1. Y2Sc2AlN5 [Cm], Pb incorporated on the Sc sublattice (site 1 of 2), 25% Pb: GGA-PBE length of lattice vector a 11.04 Å, lattice parameter b 3.402 Å, cell length c 8.174 Å, average of the 6 shortest interatomic distances from the doping site 2.554 Å, relative change in mean atomic volume 6.215 %
2. η2-AlCu, Zn incorporated on the Cu sublattice (site 2 of 3), 20% Zn: r²SCAN length of lattice vector a 12.08 Å, lattice parameter b 4.080 Å, cell length c 6.985 Å, average of the 11 shortest interatomic distances from the doping site 2.632 Å
3. molybdenum(VI) oxide-II, N incorporated on the O sublattice (2-fold site), 16.7% N: rev-vdW-DF2 length of lattice vector a 3.960 Å, lattice parameter b 3.725 Å, cell length c 7.241 Å, avg. dopant–NN distance 1.833 Å, relative change in mean atomic volume 1.774 %
4. TaMoSe2Te2 [P3m1], Bi incorporated on the Mo sublattice, 1 in 4: rev-vdW-DF2 length of lattice vector a 3.575 Å, cell length c 13.40 Å, average of the 6 shortest interatomic distances from the doping site 2.950 Å, relative change in mean atomic volume 4.120 %
5. La3NbO7 [Cmcm]: GGA-PBE length of lattice vector a 11.19 Å, lattice parameter b 7.626 Å, cell length c 7.824 Å, theoretical density 6.183 g/cc, avg. NN distance rNN 2.168 Å, La–neighbour distance averaged over the 4 closest atoms 2.428 Å; vs expt.: a = 11.176, b = 7.639, c = 7.761 Å (polycrystal, X-ray diffraction, on the paper's own axes)
6. potarite (PdHg) [P4/mmm], Ga substituting for Hg, 1 in 16: GGA-PBEsol length of lattice vector a 3.016 Å, cell length c 3.723 Å, average of the 12 shortest interatomic distances from the doping site 2.825 Å, relative change in mean atomic volume -0.837 %
7. CSi5 [P-6m2]: r²SCAN length of lattice vector a 3.575 Å, cell length c 18.08 Å
8. Ga5PAs4 [R3m]: GGA-PBE length of lattice vector a 4.029 Å, cell length c 49.32 Å, theoretical density 4.880 g/cc, avg. NN distance rNN 2.454 Å, smallest interatomic separation 2.390 Å
9. Rb2Hf2O5 [P4/mmm], Sr incorporated on the Rb sublattice (20-fold site), 1 in 8: GGA-PBE length of lattice vector a 4.084 Å, cell length c 9.023 Å, average of the 20 shortest interatomic distances from the doping site 3.181 Å, relative change in mean atomic volume -0.331 %
10. ScAl3N4 [Pmm2]: GGA-PBE length of lattice vector a 3.190 Å, lattice parameter b 6.457 Å, cell length c 4.500 Å
11. InGaAlAs3 [P3m1], Si incorporated on the Al sublattice, 25% Si: GGA-PBEsol length of lattice vector a 4.126 Å, cell length c 10.04 Å, average of the 4 shortest interatomic distances from the doping site 2.446 Å, relative change in mean atomic volume 0.422 %
12. SiGe [I-4m2], Ga incorporated on the Si sublattice (next to 2 Ge and 2 Si), 1 in 15: GGA-PBEsol length of lattice vector a 3.935 Å, cell length c 16.59 Å, average of the 4 shortest interatomic distances from the doping site 2.414 Å, relative change in mean atomic volume 0.449 %
13. MgCeLuGe2 [Cmmm], Si incorporated on the Ge sublattice (next to 4 Ce, 1 Ge, 2 Lu and 2 Mg), 12.5% Si: GGA-PBEsol length of lattice vector a 10.02 Å, lattice parameter b 10.27 Å, cell length c 4.209 Å, average of the 9 shortest interatomic distances from the doping site 2.906 Å, relative change in mean atomic volume -0.452 %
14. Ta2Nb2SiN2 [F222]: GGA-PBEsol length of lattice vector a 6.528 Å, lattice parameter b 6.530 Å, cell length c 9.010 Å, theoretical density 10.44 g/cc, avg. NN distance rNN 2.143 Å, Si–neighbour distance averaged over the 6 closest atoms 2.350 Å
15. Mn3Ir [P6_3/mmc]: GGA-PBE (remark: doubtful: the run may have ended in a false, metastable or unconverged electronic or spin state) length of lattice vector a 5.167 Å, cell length c 4.041 Å
16. zincblende cadmium sulphide [F-43m], P incorporated on the S sublattice, 1 in 16: GGA-PBE length of lattice vector a 5.938 Å, average of the 4 shortest interatomic distances from the doping site 2.522 Å, relative change in mean atomic volume 0.033 %
17. Fe3Sn [Fm-3m], As incorporated on the Sn sublattice, 1 in 8: GGA-PBEsol length of lattice vector a 5.884 Å, average of the 8 shortest interatomic distances from the doping site 2.396 Å, relative change in mean atomic volume -1.561 %
18. hexagonal sodium bismuthide [P6_3/mmc]: GGA-PBEsol length of lattice vector a 5.410 Å, cell length c 9.628 Å, theoretical density 3.782 g/cc, avg. NN distance rNN 3.163 Å, smallest interatomic separation 3.124 Å; vs expt.: a = 5.448, c = 9.655 Å (Na3As type), density = 3.7 g/cm³ (X-ray density)
19. HfSn3O8 [P2/m], In incorporated on the Sn sublattice (site 2 of 2), 1 in 6: GGA-PBE length of lattice vector a 4.867 Å, lattice parameter b 3.245 Å, cell length c 9.758 Å, average of the 6 shortest interatomic distances from the doping site 2.168 Å, relative change in mean atomic volume 1.552 %
20. RhCd2 [P4/mmm], under -0.8% of biaxial strain in the (001) plane: GGA-PBEsol length of lattice vector a 4.480 Å, cell length c 3.020 Å
21. indium triphosphide (InP3) [R-3m]: r²SCAN length of lattice vector a 7.478 Å, cell length c 10.11 Å; vs expt.: a = 7.449, c = 9.885 Å
22. SrCuO2 [Cmcm]: GGA-PBEsol length of lattice vector a 3.581 Å, lattice parameter b 16.09 Å, cell length c 3.915 Å, theoretical density 5.395 g/cc, avg. NN distance rNN 2.030 Å, smallest interatomic separation 1.886 Å; vs expt.: a = 3.577, b = 16.342, c = 3.918 Å (orthorhombic zigzag-chain, single crystal, Cmcm setting, on the paper's own axes), density = 5.32 g/cm³ (single crystal, X-ray density)
23. double perovskite Ba2CaIrO6, La incorporated on the Ba sublattice, 1 in 6: DFT-LDA length of lattice vector a 8.225 Å, average of the 12 shortest interatomic distances from the doping site 2.848 Å, relative change in mean atomic volume -1.055 %
24. In2Ga2AlAs5 [R3m]: GGA-PBEsol length of lattice vector a 4.123 Å, cell length c 50.66 Å, theoretical density 5.147 g/cc, avg. NN distance rNN 2.486 Å, smallest interatomic separation 2.443 Å